Ti2GaC MAX phase (P63/mmc), pH: 7 by a Pourbaix diagram (r2SCAN, with tabulated energies of ions and oxides) -> aqueous decomposition free energy ΔG_pbx at 0 V and pH 7 1.80 eV/atom, fraction of non-O, non-H atoms dissolved or released as gas at pH 7 and 0 V 25 %, Pilling–Bedworth ratio for the O-containing solids formed at pH 7 and 0 V 1.6
Al2Ba3Si2 (Immm), pH: 7 by a Pourbaix diagram (r2SCAN, with tabulated energies of ions and oxides) -> aqueous decomposition free energy ΔG_pbx at 0 V and pH 7 4.31 eV/atom, fraction of non-O, non-H atoms dissolved or released as gas at pH 7 and 0 V 43 %, Pilling–Bedworth ratio for the O-containing solids formed at pH 7 and 0 V 0.7
niobium gallium carbide MAX phase, pH: 7 by a Pourbaix diagram (r2SCAN, with tabulated energies of ions and oxides) -> aqueous decomposition free energy ΔG_pbx at 0 V and pH 7 1.42 eV/atom, fraction of non-O, non-H atoms dissolved or released as gas at pH 7 and 0 V 25 %, Pilling–Bedworth ratio for the O-containing solids formed at pH 7 and 0 V 2.0
MnP-type nickel monosilicide (Pnma), pH: 7 by a Pourbaix diagram (r2SCAN, with tabulated energies of ions and oxides) -> aqueous decomposition free energy ΔG_pbx at 0 V and pH 7 1.56 eV/atom, fraction of non-O, non-H atoms dissolved or released as gas at pH 7 and 0 V 50 %, Pilling–Bedworth ratio for the O-containing solids formed at pH 7 and 0 V 0.0